Computed values

In experiments on unstrained PdCoO2 (delafossite, R-3m), the highest zone-centre phonon is 730 cm⁻¹ (single crystal). PBEsol gives PdCoO2 delafossite (+1% strain applied along the [0001] axis) (remark: without LO-TO splitting) an ω_max(Γ) of 669 cm^-1.

HSE06 gives Nb3C2 (R-3c) (remark: without LO-TO splitting) an ω_max(Γ) of 682 cm^-1.

r2SCAN+D3(BJ) gives Ra2AsI (R-3m) (remark: without LO-TO splitting) an ω_max(Γ) of 132 cm^-1.

PET-OMat-S (machine-learned potential) predicts that Sn3Pb3Si2 (P3m1) ((0001) in-plane biaxial strain of +1%) (remark: without LO-TO splitting) has an ω_max(Γ) of 386 cm^-1.

PET-OMAD-S (machine-learned potential) gives CsBe4As3 (P4/mmm) (remark: without LO-TO splitting) an ω_max(Γ) of 534 cm^-1.

PET-OMAD-S (machine-learned potential) gives Ti2Pt2SnSi (P-4m2) (remark: without LO-TO splitting) an ω_max(Γ) of 325 cm^-1.

HSE06 predicts that Na4H2O2BrCl (Pm) (-2% strain applied along the [010] axis) (remark: without LO-TO splitting) has an ω_max(Γ) of 3822 cm^-1.

BEEF-vdW predicts that NiPdAg2O4 (P2/m) ((001) in-plane biaxial strain of +2%) (remark: without LO-TO splitting) has an ω_max(Γ) of 565 cm^-1.

rVV10 gives SnTe (Pnma) (at 1 gigapascals) (remark: without LO-TO splitting) an ω_max(Γ) of 134 cm^-1.

HSE06 predicts that LiSc2NbO6 (R3) ((0001) in-plane biaxial strain of +4.5%) (remark: without LO-TO splitting) has an ω_max(Γ) of 715 cm^-1.

HISS predicts that Ag4IClBr2 (I-4) (remark: without LO-TO splitting) has an ω_max(Γ) of 166 cm^-1.

PET-OMat-S (machine-learned potential) gives Al3B4N7 (R3m) (remark: without LO-TO splitting) an ω_max(Γ) of 1182 cm^-1.

PBEsol gives YLa2Al2 (Cmmm) (remark: without LO-TO splitting) an ω_max(Γ) of 342 cm^-1.

MACE-MPA-0+D3(BJ) (machine-learned potential) gives Sb4Te4SeS (P2/m) (remark: without LO-TO splitting) an ω_max(Γ) of 193 cm^-1.

rVV10 gives Pb2In2STe4 (R3m) (remark: without LO-TO splitting) an ω_max(Γ) of 193 cm^-1.

PBEsol gives Sc2In2S (R-3m) (remark: without LO-TO splitting) an ω_max(Γ) of 373 cm^-1.